First-principles data

Calculations on NbMoSe4 (space group P-6m2) with r2SCAN, from the optical spectrum yield an ωp,intra of 2.08 eV.
With HSE06, we obtain for rock-salt CaTe (space group #225) a computed smallest direct gap of 3.51 eV and a computed electronic band gap Eg with SOC included of 1.98 eV. In the lab, it shows an optical gap of 4.1 eV.
With r2SCAN, we obtain for the Mg4CdTe5(11-23) surface (space group #160) an E_surf of 0.44 J/m².
With Boltzmann equation in r2SCAN, with Ag's mass set to 23, we obtain for AgAsO3 (space group #148) (temperature: 300, mass of: Ag, mass: 23.0) an off-diagonal share of the phonon thermal conductivity at 300 K from r2SCAN Boltzmann transport with one atomic species assigned a different mass of 8.68 %, a 4-phonon to total scattering rate ratio τ_4ph⁻¹/τ_tot⁻¹ for heat-carrying modes with one element's mass rescaled (phonon BTE, r2SCAN, 300 K) of 11.7 %, a phonon MFP at 50% κL accumulation at 300 K from the r2SCAN BTE with the atomic mass of one element modified of 18.5 nm, an a-axis lattice thermal conductivity κ_lat at 300 K with mass substitution on one element (r2SCAN, phonon BTE) of 6.42 W m-1 K-1, a κL along b at 300 K (r2SCAN, phonon BTE, modified mass for one element) of 6.42 W m-1 K-1 and a r²SCAN Boltzmann transport lattice thermal conductivity κ_lat along c at 300 K with an artificial mass for one element of 2.34 W m-1 K-1.
Calculations on Ga4Sb3As (space group #215) with G0W0@HSE06 with spin-orbit coupling yield an E_inv (G0W0, negative for inverted bands) of 0.63 eV and an energy margin of the topological classification (G0W0) of 0.63 eV.
With linear response in r2SCAN, we obtain for fluorite-type CoSi2 (space group Fm-3m) a λe-ph of 0.39.
With r2SCAN, we obtain for Hf4CoPt (space group #97) a magnetic moment of 0.00 Bohr magnetons per atom.
Calculations on Sc2GeO5 (space group #38) with r2SCAN yield a magnetic moment of 0.00 Bohr magnetons per atom.
With r2SCAN, we obtain for SrCaGe (space group #62) a computed Kane energy at the minimum direct band gap of 2.18 eV.
With r2SCAN+U, we obtain for the pyroxene CaMnGe2O6(110) surface an E_surf of 0.76 J/m².
With PBEsol, we obtain for LaAg4Ga2 (space group Cmmm) a formation enthalpy of -0.31 eV atom⁻¹.
Calculations on CaWN3 (space group #12) with G0W0 with spin-orbit coupling yield a computed bandgap energy of 1.44 eV.
With an independent-particle absorption spectrum (r2SCAN+U, shifted to HSE06's gap), we obtain for ZrV2O7 (space group Pa-3) (gap: HSE06, wavelength: 248, thickness: 500) a computed absorption onset offset E_onset − Eg of 0.11 eV, a n at 248 nm of 2.46 and a birefringence at 248 nm of 0.000.
Calculations on the V3Mo3Si2(10-11) surface (space group #155) with r2SCAN yield an E_surf of 2.95 J/m².
With r2SCAN+rVV10, we obtain for monoclinic Ga2S3 a V/N of 21.4 Å³/atom. Experiment gives it a volume of 21.34 Å³/atom (294 K, diffraction).
With HSE06+D3, we obtain for RbNaTe (space group #129) a V/N of 34.3 Å³/atom.